Computed values

1. tetragonal Ni$_{2}$CuIn in P4/mmm: DFT-PBEsol K$_{0}$ 166 GPa
2. Al5PAsSb3 in Imm2: DFT-PBEsol K$_{0}$ 62 GPa
3. orthorhombic Mo$_{3}$Rh$_{5}$ in Amm2: DFT-PBEsol K$_{0}$ 300 GPa
4. rhombohedral MgGa$_{2}$ in R$\bar{3}$m: SevenNet-0 (machine-learned potential) K$_{0}$ 45 GPa
5. RhInO4 in P21/c: DFT-PBEsol K$_{0}$ 171 GPa
6. tetragonal MgAgAs in P4/nmm: PET-MAD-S 1.6 (machine-learned potential) K$_{0}$ 71 GPa
7. Al4AsSb3 in P-4m2: DFT-PBEsol K$_{0}$ 58 GPa
8. Hf2Ti2CN3 in P-3m1: SevenNet-0 (machine-learned potential) K$_{0}$ 291 GPa
9. HfTa3CN3 in Pm-3m: DFT-HSE06 K$_{0}$ 341 GPa
10. cubic AlIn$_{3}$Se$_{4}$ in Pm$\bar{3}$m: DFT-PBEsol K$_{0}$ 62 GPa
11. YPdZn2Al in Imm2: MACE-MPA-0 (machine-learned potential) K$_{0}$ 77 GPa
12. tetragonal BaLaMg$_{2}$ in P4/mmm: DFT-HSE06 K$_{0}$ 24 GPa
13. K3SH in Pm-3m: DFT (LDA) K$_{0}$ 24 GPa
14. monoclinic CaAlSiN$_{3}$ in P2$_{1}$: HSEsol K$_{0}$ 189 GPa
15. Sn2GeSi5 in Cmm2: PET-OMAD-S (machine-learned potential) K$_{0}$ 69 GPa
16. triclinic Ag$_{2}$CdZn$_{3}$AlGaS$_{8}$ in P1: SevenNet-l3i5 (machine-learned potential) K$_{0}$ 63 GPa
17. monoclinic Sb$_{4}$Se$_{4}$I$_{3}$Cl in Cm: MACE-MPA-0+D3(BJ) (machine-learned potential) K$_{0}$ 18 GPa
18. tetragonal Zr$_{2}$AuCu in P4/mmm: PET-OMat-S (machine-learned potential) (remark: doubtful: it relaxed to a cell whose proportions differ from the given one's by over 8%) K$_{0}$ 119 GPa
19. tetragonal YScAg$_{2}$ in P4/mmm: DFT-PBEsol K$_{0}$ 82 GPa
20. orthorhombic SrH$_{2}$: DFT-PBEsol K$_{0}$ 41 GPa [experiment: SrH2 (P63/mmc): bulk modulus = 42.4 GPa (extrapolated to zero pressure from above about 7 GPa, at room temperature, by x-ray diffraction under compression, on a powder)]
21. NaLiV2S4 in P-3m1: DFT-PBEsol K$_{0}$ 85 GPa
22. orthorhombic Ba$_{2}$Au$_{2}$Sn in Immm: DFT-PBEsol K$_{0}$ 48 GPa
23. orthorhombic BaSr$_{3}$ZnAu in Pmm2: MACE-MPA-0 (machine-learned potential) K$_{0}$ 21 GPa
24. monoclinic In$_{6}$P$_{3}$SbAs$_{2}$ in C2/m: DFT-r2SCAN K$_{0}$ 73 GPa
25. Ti6NbV2Zn3 in Cmmm: SevenNet-l3i5 (machine-learned potential) K$_{0}$ 125 GPa
26. trigonal W$_{3}$Cu$_{2}$Al$_{3}$ in P3m1: DFT-PBEsol K$_{0}$ 157 GPa
27. monoclinic BeZnCd$_{4}$S$_{6}$ in Cm: PET-OMAD-S+D3(BJ) (machine-learned potential) K$_{0}$ 72 GPa
28. trigonal Ga$_{3}$BN$_{3}$As in P3m1: MACE-MPA-0 (machine-learned potential) (remark: doubtful: the cell is unstable against strain in DFT) K$_{0}$ 80 GPa
29. tetragonal Nb$_{3}$TaMo$_{4}$ in P4/mmm: PET-MAD-S 1.6 (machine-learned potential) K$_{0}$ 158 GPa
30. trigonal Cd$_{2}$Zn$_{6}$S$_{5}$Se$_{3}$ in P3m1: PET-OMat-S (machine-learned potential) K$_{0}$ 59 GPa
31. PtPd2In in P4/mmm: DFT (LDA) K$_{0}$ 209 GPa
32. triclinic Zn$_{2}$PbSiSbP$_{3}$ in P1: DFT-PBEsol K$_{0}$ 67 GPa